Computed values

Formula	Symmetry	measured	Theory	Remark	Result
MgBi2O6	Pbcn	MgBi2O6 (P42/mnm): optical gap = 1.8 eV (at an unstated temperature, on a degenerate n-type polycrystal)	HSE06	-	calculated E_g 1.21 eV
Be4HgTe5(001)	P-4m2	-	r2SCAN+rVV10	may be polar	surface energy γ 0.96 J m-2